First-principles data

tetragonal HfRh4In2Si in P4/mmm, tetragonal ((001) biaxial strain, ε = -2%) was studied in DFT-HSE06, where its density of states within about 0.2 eV of the Fermi level equals 0.301 states/eV per atom and its mean in-plane stress, positive in tension equals -6.115 GPa.
tetragonal Sc4RuAg3 in P4/mmm, tetragonal was studied in r²SCAN-L, where its energy of formation equals -0.35 eV/atom.
monoclinic C3H6N2S in P21/c, monoclinic (at 2 GPa) was studied in DFT (LDA), where its volume equals 7.8 Å³/atom. When C3H6N2S (P21/c) at ambient pressure is measured, the volume is 9.55 Å³/atom (120 K, diffraction).
Within DFT-r2SCAN, Y2C electride in R-3m (+1.5% biaxial strain in the (10-10) plane, other dimensions held) is found to have a density of states within about 0.2 eV of the Fermi level of 0.772 states/eV per atom, a mean Fermi velocity of 2.267 10⁵ m/s, an energy relative to the unstrained cell of 4.778 meV/atom and a mean in-plane stress, positive in tension of 2.188 GPa.